Calculated properties

r²SCAN run on Pb7S2Se2Te3 in R-3m finished: average volume per atom = 30.8 Å3/atom
GGA-PBEsol run on Zr5Mn4Ru in P4/mmm (remark: doubtful) finished: N(E) within ~0.2 eV of E_F = 1.011 states/eV per atom, spin polarization near the Fermi level = -55.42 %
GGA-PBEsol run on GdAg2In in Pm-3m finished: N(E) within ~0.4 eV of E_F = 1.079 states/eV per atom, spin polarization near the Fermi level = -34.77 %, Voigt–Reuss–Hill shear modulus = 16.25 GPa, Young's modulus (Voigt–Reuss–Hill average) = 45.51 GPa, highest zone-center phonon frequency of the computed cell = 138.2 cm^-1, maximum local spin moment = 7.244 Bohr magnetons
r2SCAN+D3(BJ) run on C4Cl3CoO4Pb in R3 finished: heat of formation = -0.79 eV per atom
GGA-PBEsol run on ZrCrSi4C6 in Pmm2, uniaxial [001] strain of -1% finished: net magnetic moment μ = 0.05 μ_B/atom
MACE-MPA-0 (machine-learned potential) run on CoAg in P3m1 finished: average volume per atom = 14.8 Å3/atom
GGA-PBEsol run on HgZn3S2Se2 in Pmm2 finished: hole effective mass m_h* harmonically averaged over directions = 0.205 m0, Voigt–Reuss–Hill shear modulus = 25.69 GPa, Young's modulus (Voigt–Reuss–Hill average) = 68.35 GPa, isotropic Poisson ratio (VRH) = 0.330, longitudinal wave speed c_L in a polycrystal = 4.184 km/s
BEEF-vdW run on Mg2Ni3O8 in C2/m (remark: doubtful: it includes the strain energy of another functional's geometry) finished: heat of formation = -1.33 eV per atom
PET-OMAD-S (machine-learned potential) run on In5Te6 in C2/m, biaxially strained by -1.5% in the (010) plane finished: strain energy = 2.743 meV per atom, average in-plane stress (tensile positive) = -1.006 GPa
r²SCAN run on Zr6GaSi in P-6m2, keeping the Ti6GaSi lattice finished: optical reflectivity at a wavelength of 589 nm = 60.45 %, 589 nm refractive index = 3.279, imaginary refractive index (589 nm) = 3.854, 193 nm refractive index = 1.470, imaginary refractive index (193 nm) = 2.390
HSE run on Mg5FeNi2O8 in P4/mmm (remark: not the ground state) finished: average volume per atom = 9.4 Å3/atom
HSE run on α-WO3 in P4/nmm (remark: doubtful: two programs disagree under PBEsol) finished: mean nearest-neighbour distance = 1.816 Å, minimum first-shell distance around W = 1.739 Å, longest W–X distance (X = first-shell neighbor) = 2.218 Å
LAK run on PtCo3Ga4 in R3 finished: net magnetic moment μ = 0.44 μ_B/atom
r²SCAN run on Mg2YTaO6 in R3 (remark: doubtful) finished: hole effective mass m_h* harmonically averaged over directions = 3.537 m0
GGA-PBEsol run on YAlO3 in Pnma, +1% biaxial strain in the (001) plane, other dimensions held (remark: doubtful) finished: m_e* = 1.54 m0
GGA-PBEsol run on rock-salt ScN in Fm-3m, -0.5% biaxial strain in the (001) plane finished: lowest Γ-point phonon frequency excluding acoustic modes (imaginary reported as negative) = 292.5 cm^-1
GGA-PBEsol run on LiAg3C4N4S4 in P1 finished: hole effective mass m_h* harmonically averaged over directions = 1.510 m0
GGA-PBEsol run on Ca2In in Cmcm, at 1.5 GPa finished: average volume per atom = 29.5 Å3/atom [measured: Ca2In (Pnma) at ambient pressure: volume 32.53 Å³/atom (diffraction)]
DFT-LDA run on B2 MnRh, parallel spins finished: average volume per atom = 13.0 Å3/atom [measured: MnRh (Pm-3m): volume 14.20 Å³/atom (diffraction)]
MS2 run on Ge2MoTe4 in C2/m finished: N(E) within ~0.2 eV of E_F = 0.329 states/eV per atom
r2SCAN+D3(BJ) run on P3Se3O2 in I4/mmm finished: heat of formation = -0.07 eV per atom
B1WC run on InAl4N2P3 in R3m, +2% biaxial (0001) strain at constant perpendicular cell length finished: theoretical band gap E_g = 0.67 eV
r²SCAN run on Mn2TiS4 in Cm, +1.6% biaxial (001) strain at constant perpendicular cell length finished: theoretical band gap E_g = 0.00 eV
r²SCAN run on Ca6SnSiO2 in P4/mmm, +2.4% biaxial strain in the (110) plane, other dimensions held finished: mean nearest-neighbour distance = 2.607 Å, minimum first-shell distance around Si = 3.354 Å, longest Si–X distance (X = first-shell neighbor) = 3.462 Å
r²SCAN run on defect pyrochlore PbSnO3 finished: theoretical band gap E_g = 0.00 eV [measured: band gap 2.8 eV (powder, UV-vis diffuse reflectance)]
HSE run on Mn5Fe2Pt3 in P4/mmm (remark: doubtful: it includes the strain energy of another functional's geometry) finished: heat of formation = -0.09 eV per atom
r2SCAN+rVV10 run on V2SSe3 in Pmm2 finished: net magnetic moment μ = 0.33 μ_B/atom
vdW-DF-C09 run on TaPt2Pd in Pmmn, biaxially strained by -1.6% in the (001) plane finished: N(E) within ~0.2 eV of E_F = 0.406 states/eV per atom
GGA-PBEsol run on NbWCu2Al4 in C2 finished: N(E) within ~0.4 eV of E_F = 0.596 states/eV per atom
r2SCAN-L run on Sc4LiZnGa2 in P4/mmm finished: theoretical band gap E_g = 0.00 eV
r²SCAN run on InAuAs2 in C2/m, biaxially strained by +0.8% in the (001) plane finished: N(E) within ~0.2 eV of E_F = 0.225 states/eV per atom, Fermi velocity averaged over the Fermi surface = 9.125 10⁵ m/s, strain energy = 1.035 meV per atom, average in-plane stress (tensile positive) = 0.973 GPa
r²SCAN run on InAl4As4Sb in R3m, biaxially strained by +1% in the (0001) plane finished: hole effective mass m_h* harmonically averaged over directions = 0.258 m0, strain energy = 2.246 meV per atom, average in-plane stress (tensile positive) = 1.420 GPa